Calculated properties

HfN3NbTa (space group Amm2) | SevenNet-0 (machine-learned potential) | shear modulus (Hill average): 138.2 GPa | Young's modulus (Hill average): 358.1 GPa | Poisson's ratio (Hill average): 0.296 | longitudinal speed of sound in a polycrystal: 6.289 km/s | transverse speed of sound in a polycrystal: 3.386 km/s | elastic Debye temperature: 500.7 K
PPb (space group C2/m) | rVV10 | calculated band gap: 0.00 eV
CMnO2Sr (space group Pmmm), -1% uniaxial strain along [100] | DFT-PBE | density of states within about 0.4 eV of the Fermi level: 0.332 states/eV per atom | largest spin moment on one atom: 1.688 μB
CuO2Sn (space group P4/nmm) | DFT (LDA) | energy of formation: -1.07 eV per atom
Ta2NbN3 (space group P-6), -2.25% biaxial strain in the (10-10) plane, other dimensions held | DFT-PBE | mean distance to the nearest neighbour: 2.064 Å | shortest distance from N to its first shell of neighbours: 2.021 Å | longest distance from N to its first shell of neighbours: 2.153 Å
S7SeW4 (space group P3m1) | PBE+D3(BJ) | lowest optical phonon at the zone centre (negative if imaginary): 19.68 cm⁻¹ | mean electronic relative permittivity: 11.87
BaFe2O6Zr (space group P4/mmm) | PET-OMat-S (machine-learned potential) | volume: 12.1 Å³ per atom
Hf2ZrTiN4 (space group Cm), +3% biaxial strain in the (010) plane | DFT-PBEsol | longest distance from Hf to its first shell of neighbours: 2.333 Å | strain normal to the (010) plane: -1.873 %
GaInS2 (space group R3m) | MACE-MPA-0+D3(BJ) (machine-learned potential) | lowest optical phonon at the zone centre (negative if imaginary): 61.87 cm⁻¹
MnO2 (space group P42nm), at 4 GPa | DFT-PBE | volume: 9.2 Å³ per atom [experiment: MnO2 (P42/mnm) at ambient pressure: volume 9.24 Å³/atom (diffraction)]
Cu2GaInO4 (space group P-3m1) | SevenNet-l3i5+D3(BJ) (machine-learned potential) | shear modulus (Hill average): 44.21 GPa | Young's modulus (Hill average): 120.6 GPa | elastic constant C11: 187.6 GPa | elastic constant C12: 92.23 GPa | elastic constant C13: 112.5 GPa | elastic constant C33: 418.5 GPa
CoCuNi (space group I4mm) | SevenNet-l3i5 (machine-learned potential) | bulk modulus: 194 GPa
YScInN3 (space group P3m1) | DFT-r2SCAN (remark: doubtful) | hole mass (harmonic mean over directions): 0.437 m_e
antifluorite Mg2Ge (space group Fm-3m), at 3 GPa | DFT-r2SCAN | hole mass (harmonic mean over directions): 0.217 m_e | melting point: 1515 K [experiment: Mg2Ge (CaF2 type, Fm-3m) at ambient pressure: hole mass 0.31 m_e (two degenerate upper valence bands, single value); Mg2Ge (Fm-3m) at ambient pressure: melting point 1388 K]
Pb4HgSnTe6 (space group P-3m1) | r²SCAN+rVV10 (remark: doubtful: the gap is so narrow that the bands may be crossed or inverted) | calculated band gap: 0.14 eV
Ru2TaTi (space group P4/mmm), +2% biaxial strain in the (110) plane | AM05 | volume: 15.0 Å³ per atom
AgCs6CuO2 (space group P-6m2), -1.5% biaxial strain in the (0001) plane | DFT-PBEsol | calculated smallest direct gap: 1.541 eV
GeRuSe4 (space group Cmmm) | MACE-MPA-0 (machine-learned potential) | energy of formation: -0.03 eV per atom
BO4Sb (space group I-4) | SevenNet-0+D3(BJ) (machine-learned potential) | elastic constant C44: 25.83 GPa | Poisson's ratio (Hill average): 0.248 | longitudinal speed of sound in a polycrystal: 3.917 km/s | transverse speed of sound in a polycrystal: 2.267 km/s | elastic Debye temperature: 315.6 K
In2O6SnZn (space group P-6m2), at 3 GPa | PET-OMAD-S (machine-learned potential) | volume: 12.4 Å³ per atom
MoS4Ti (space group P-6m2) | GFN1-xTB (tight binding) (remark: doubtful: it relaxed to a cell whose proportions differ from the given one's by over 8%) | calculated smallest direct gap: 0.421 eV
Au4CdGeLa2 (space group R-3m), +0.8% biaxial strain in the (10-10) plane | DFT-PBEsol (remark: doubtful: the k-mesh, or the interpolation on it, may be too coarse) | density of states within about 0.2 eV of the Fermi level: 0.466 states/eV per atom
CsLi3S2 (space group P-3m1) | DFT-HSE06 | calculated band gap: 3.56 eV
Al2NiTi (space group Fm-3m) | DFT-r2SCAN (remark: doubtful) | volume: 13.9 Å³ per atom